## Ti2Pt6CuAg3 in Cm
r²SCAN results
D(E) averaged from about 0.4 eV below to about 0.4 eV above E<sub>F</sub>: 0.416 states/eV per atom
formation energy referenced to the Cmmm phases of TiPt<sub>3</sub>Ag<sub>2</sub> and TiPt<sub>3</sub>Cu<sub>2</sub>: 16.10 meV/atom

## SrRhGe<sub>2</sub>Si in I4mm, tetragonal, Si<sub>Ge</sub><sup>0</sup>, periodic cell with 25 atoms
r²SCAN results
D(E) averaged from about 0.4 eV below to about 0.4 eV above E<sub>F</sub>: 0.359 states/eV per atom

## SrPdSn<sub>3</sub> in I4mm, tetragonal, Ba<sub>Sr</sub>, 1 in every 5 substituted
LDA results
D(E) averaged from about 0.4 eV below to about 0.4 eV above E<sub>F</sub>: 0.337 states/eV per atom

## ordered Sn<sub>0.6</sub>Si<sub>0.4</sub> in Cm, monoclinic, Ge<sub>Si</sub> (next to 1 Si and 3 Sn), 1 in every 12 substituted
MVS results
D(E) averaged from about 0.4 eV below to about 0.4 eV above E<sub>F</sub>: 0.046 states/eV per atom

## Ga<sub>5</sub>AlN<sub>3</sub>As<sub>3</sub> in P31m, trigonal
HSE06 results
D(E) averaged from about 0.4 eV below to about 0.4 eV above E<sub>F</sub>: 0.084 states/eV per atom

## dichromium carbide in I4/mcm, tetragonal
r²SCAN results
D(E) averaged from about 0.4 eV below to about 0.4 eV above E<sub>F</sub>: 0.815 states/eV per atom

## AlB2-type chromium diboride in P6/mmm, hexagonal
LDA results
D(E) averaged from about 0.4 eV below to about 0.4 eV above E<sub>F</sub>: 0.836 states/eV per atom
spin polarization around the Fermi energy: 17.01 %
largest atomic spin magnetic moment: 0.224 Bohr magnetons
experiment: ordered moment 0.5 μB (for Cr, in a cycloidal order, by neutron scattering, on a very thin sample)

## Ca2Cu3Ge in P63/mmc, neutral Cu vacancy, 36-atom cell
LDA results
D(E) averaged from about 0.4 eV below to about 0.4 eV above E<sub>F</sub>: 0.395 states/eV per atom

## Nb4AlC2P in P-6m2, Si substituting for Al, 1 in 4
LDA results
D(E) averaged from about 0.4 eV below to about 0.4 eV above E<sub>F</sub>: 0.389 states/eV per atom

## CoPt3 in Pm-3m
MVS results
D(E) averaged from about 0.4 eV below to about 0.4 eV above E<sub>F</sub>: 1.052 states/eV per atom
spin polarization around the Fermi energy: -64.18 %
largest atomic spin magnetic moment: 2.278 Bohr magnetons
experiment: ordered moment 1.64 μB (for Co, polarized neutron diffraction)

## ordered Hf<sub>3.5</sub>Ti<sub>0.5</sub>C<sub>3</sub>N in Cm, monoclinic, B<sub>N</sub> (site 2 of 2), 1 in every 4 substituted
PBEsol results
remark: doubtful: it relaxed to a cell whose proportions differ from the given one's by over 8%
D(E) averaged from about 0.4 eV below to about 0.4 eV above E<sub>F</sub>: 0.161 states/eV per atom

## Sn2SSe2Te in Imm2, In substituting for Sn (next to 1 S, 3 Se and 2 Te), 1 in 12
LDA results
D(E) averaged from about 0.4 eV below to about 0.4 eV above E<sub>F</sub>: 0.234 states/eV per atom

## TaRuPt<sub>2</sub> in P4/mmm, tetragonal
PBEsol results
D(E) averaged from about 0.4 eV below to about 0.4 eV above E<sub>F</sub>: 0.520 states/eV per atom

## Mg<sub>2</sub>Ni<sub>3</sub>As in R-3m, rhombohedral, As<sub>Ni</sub><sup>0</sup>, periodic cell with 24 atoms
AM05 results
D(E) averaged from about 0.4 eV below to about 0.4 eV above E<sub>F</sub>: 0.469 states/eV per atom

## YPd<sub>2</sub>Zn<sub>5</sub> in C2/m, monoclinic
N12 results
D(E) averaged from about 0.4 eV below to about 0.4 eV above E<sub>F</sub>: 0.432 states/eV per atom

## PtTe in R-3m, Se substituting for Pt, 1 in 14
LDA results
D(E) averaged from about 0.4 eV below to about 0.4 eV above E<sub>F</sub>: 0.472 states/eV per atom